Simulation summary

HfS2 [R-3m, no. 166]; HSEsol; calculated energy band gap 1.67 eV; vs experiment: HfS2 (1T, CdI2-type, P-3m1): band gap 1.99 eV (300 K, optical absorption)
Ta3W [Cmcm]; r²SCAN; volume per atom 17.4 Å³ per atom
YRuIrSi2 [I-4m2, no. 119]; r2SCAN+SOC; DOS within ~0.2 eV of EF 0.309 states/eV per atom
Ta2PtCu3 [R-3m, no. 166], on the lattice of Ta2PtAl3; HSE06 (remark: without LO-TO splitting); highest optical phonon frequency at Γ 305 cm^-1
PdAl [P2_13, no. 198], +2% biaxial strain in the (001) plane; PET-MAD-S 1.6 (machine-learned potential); E(ε) − E(0) 8.519 meV atom⁻¹; average in-plane stress (tensile positive) 4.595 GPa
Zr2Ti2GeSi [P4mm, no. 99], +2% biaxial strain in the (001) plane, other dimensions held; HISS (remark: without LO-TO splitting); highest optical phonon frequency at Γ 340 cm^-1
B2NP [P-4m2, no. 115], at 4 GPa; PBEsol; calculated energy band gap 0.25 eV
LaCuSi2 [R-3m, no. 166]; PET-OMAD-S (machine-learned potential); elastic stiffness coefficient c44 55.89 GPa; Hill-averaged Poisson ratio 0.367; polycrystalline longitudinal sound velocity 4.661 km/s; transverse wave speed cT in a polycrystalline solid 2.133 km/s; Debye temperature from elastic wave velocities 271.3 K
Ga2AlNAs2 [Cm, no. 8]; PBEsol; K0 90 GPa
Re2STe3 [P-3m1]; r2SCAN+rVV10; volume per atom 23.8 Å³ per atom
rock salt SiC [Fm-3m, no. 225]; HSE06 (remark: doubtful: it includes the strain energy of another functional's geometry); E_form 0.48 eV per atom; vs experiment: SiC (phase not stated): formation enthalpy -65.3 kJ/mol (298 K)
SnZnSe2 [R3m, no. 160]; rVV10; K0 28 GPa
MoRh2Cu [Pmmm, no. 47]; LDA; calculated energy band gap 0.00 eV
Na2In2Se3Te [C2, no. 5]; r²SCAN; lowest Γ-point phonon frequency excluding acoustic modes (imaginary reported as negative) 46.66 cm^-1; average high-frequency dielectric constant 5.078; orientationally averaged refractive index in the long-wavelength limit 2.253
wurtzite BP, +2.25% biaxial strain in the (11-20) plane, other dimensions held; DD-r2SCANH; calculated energy band gap 1.80 eV; vs experiment: unstrained BP (F-43m): band gap 2.0 eV (300 K)
KNaCs2Se2 [P4mm, no. 99]; HSE06; strong optical absorption onset E_onset at 10 μm⁻¹ 3.405 eV; reflectivity at 589 nm 12.26 %; index of refraction at 589 nm 2.077; k at 589 nm 0.000; index of refraction at 193 nm 1.454; k at 193 nm 1.229